At the DFT-r2SCAN level, Fe$_{2}$PbRu$_{3}$Y$_{12}$ (Immm) shows a bulk modulus B$_{0}$ of 59 GPa.

At the DFT-r2SCAN level, O$_{5}$W$_{3}$ (C2/m) shows an atomic volume of 12.4 Å³/atom.

At the r2SCAN+U level, iron sesquioxide (Fe$_{2}$O$_{3}$) (I2$_{1}$2$_{1}$2$_{1}$) shows a largest atom-resolved magnetic moment of 3.96 μB, a saturation magnetization of 0.53 T and a magnetic energy difference ΔE = E$_{other}$ − E$_{FM}$ (lowest-energy other order) of -275 meV per magnetic atom. In experiments on Fe2O3 (α, corundum, R-3c), the ordered moment is 5 μB (for Fe, approximate, neutron diffraction). In experiments on Fe2O3 (γ (spinel), Fd-3m), the saturation magnetisation is 0.52 T.

According to r2SCAN+U, AlBMnO$_{5}$ (Cmc2$_{1}$) has an atomic volume of 9.1 Å³/atom.

At the optB86b-vdW level, germanium monoselenide (GeSe) (Pmn2$_{1}$) shows an atomic volume of 22.7 Å³/atom. Experimentally, GeSe (Pnma) has a volume of 22.57 Å³/atom (diffraction).

According to r2SCAN+rVV10, Cs$_{2}$KMg$_{3}$P$_{3}$ (P4/nmm) has a bulk modulus B$_{0}$ of 30 GPa.

At the r2SCAN+rVV10 level, Ni2CrSe3 (Pmmn) shows a heat of formation of -0.41 eV atom⁻¹.

At the DFT-r2SCAN level, Sn$_{2}$TiW (P-3m1) shows a D$_{calc}$ of 8.08 g cm⁻³, an energy relative to the most stable decomposition products of 104 meV per atom, a cohesive energy of 4.88 eV atom⁻¹ and a Fermi-level density of states of 0.32 per eV per atom.